Calculations on the Mn-Fe-Co-Ni compound MnFe3Co2Ni2 (space group C222) with PBEsol+DMFT yield a theoretical energy band gap of 0.0 eV.
With r2SCAN meta-GGA, we obtain for Zr2N2Se (space group P-3m1) a theoretical energy band gap of 0.7 eV.
Calculations on Hf2PtS5Se (space group P3m1) (+2% uniaxial strain along [1-100]) with HSE06+D3(BJ) yield a theoretical energy band gap of 1.0 eV.
Calculations on YGaAlN3 (space group P63mc) (on the lattice of ScGaAlN3) with HSE06 hybrid DFT yield a theoretical energy band gap of 3.4 eV.
With WC, we obtain for Sr3ZnN2O (space group P4/mmm) a theoretical energy band gap of 0.9 eV.
With SOGGA11, we obtain for M'-YTaO4 (space group P2/c) (remark: doubtful: this method may have relaxed the cell to another structure than the given one) a theoretical energy band gap of 4.5 eV. Experiment gives it an optical gap of 5.1 eV (at an unstated temperature, from absorption and luminescence, on a powder).
Calculations on B2NAs (space group P-4m2) (+1.6% uniaxial strain along [001], other dimensions held) with HSE06 hybrid DFT yield a theoretical energy band gap of 0.7 eV.
With HSE03, we obtain for Cd3Se2Te (space group Imm2) a theoretical energy band gap of 1.1 eV.
Calculations on Sn2PbSi (space group I-42d) (-1% uniaxial strain along [110]) with OFR2 yield a theoretical energy band gap of 0.0 eV.
With HSE06 hybrid DFT, we obtain for mercury tin lead arsenide (Hg2SnPbAs4) (space group I-42m) a theoretical energy band gap of 0.0 eV.
Calculations on Cs3Bi3Se5S (space group Cm) with HSE06 hybrid DFT yield a theoretical energy band gap of 1.6 eV.
Calculations on Pb3S2Se (space group C2/c) (-0.8% biaxial strain in the (001) plane) with DFT-LDA yield a theoretical energy band gap of 0.0 eV.
Calculations on the Pt-Au-Zn compound PtAu2Zn (space group P4mm) with HSE06 hybrid DFT yield a theoretical energy band gap of 0.0 eV.
Calculations on the K-Sr-Mg-Bi compound K2SrMgBi2 (space group P-4m2) with PBE0 yield a theoretical energy band gap of 1.6 eV.
Calculations on Lu4Pt4AlGa (space group C2/m) with HISS yield a theoretical energy band gap of 0.0 eV.
Calculations on the Hf-Fe-Ga compound HfFeGa5 (space group P4/mmm) with DFT (PBEsol) yield a theoretical energy band gap of 0.0 eV.